With GGA-PBEsol, we obtain for NaAlSi (P4/nmm, tetragonal) (biaxially strained by +1% in the (001) plane) an average volume per atom of 21 A^3/atom. As measured, unstrained NaAlSi (P4/nmm) has a volume of 21.03 Å³/atom (diffraction). Calculations on CaC2-I (I4/mmm) (at 15 GPa) with PET-OMAD-S+D3(BJ) (machine-learned potential) yield an average volume per atom of 13 A^3/atom. In the lab, CaC2 (P-1) at ambient pressure shows a volume of 16.32 Å³/atom (diffraction). Calculations on bcc elemental tantalum (P = 3 GPa) with EAM (force field) yield an average volume per atom of 18 A^3/atom. In experiments on Ta (Im-3m) at ambient pressure, the volume is 18.01 Å³/atom (diffraction). With GGA-PBE, we obtain for ordered Hf$_{0.5}$Ti$_{0.5}$N (P4/mmm, tetragonal) (superlattice with a 1 + 1 repeat) an average volume per atom of 11 A^3/atom. Calculations on columbium with GGA-PBEsol yield an average volume per atom of 17 A^3/atom. Measurements on it find a volume of 18.56 Å³/atom (diffraction). With GGA-PBEsol, we obtain for TiRuCN (P3m1, trigonal) an average volume per atom of 10 A^3/atom. With LDA, we obtain for Ba (Im-3m) (at 6 GPa) an average volume per atom of 37 A^3/atom. As measured, Ba (Im-3m) at ambient pressure has a volume of 63.44 Å³/atom (300 K, diffraction). Calculations on AlBP$_{2}$ (P3m1, trigonal) (under uniaxial strain of -1.5% in the [1$\bar{1}$00] direction) with PET-OMat-S (machine-learned potential) yield an average volume per atom of 16 A^3/atom. With LDA, we obtain for Mg$_{2}$Zn (Fm$\bar{3}$m, cubic) an average volume per atom of 21 A^3/atom. With GGA-PBEsol, we obtain for hexagonal-diamond germanium an average volume per atom of 23 A^3/atom. Experimentally, Ge (Fd-3m) has a volume of 22.64 Å³/atom (298 K, diffraction). With PET-OMAD-S (machine-learned potential), we obtain for K2PdC2 (P-3m1) (+0.5% uniaxial strain along [0001]) an average volume per atom of 23 A^3/atom. Calculations on wurtzite InN (P63mc) with GGA-PBEsol yield an average volume per atom of 15 A^3/atom. Experimentally, InN (P63mc) has a volume of 15.39 Å³/atom (diffraction). Calculations on Ti2CGa MAX phase (P63/mmc) with PET-OMat-S (machine-learned potential) yield an average volume per atom of 14 A^3/atom. Calculations on gold with GGA-PBE yield an average volume per atom of 18 A^3/atom. Experiment gives it a volume of 16.96 Å³/atom (diffraction). Calculations on AlBNP (R3m, rhombohedral) with PET-MAD-S 1.6+D3(BJ) (machine-learned potential) yield an average volume per atom of 11 A^3/atom. With PET-MAD-S 1.6 (machine-learned potential), we obtain for hexagonal Na3P (P63/mmc) (-1% biaxial strain in the (0001) plane) an average volume per atom of 23 A^3/atom. Measurements on unstrained Na3P (P63/mmc) find a volume of 23.32 Å³/atom (165 K, diffraction).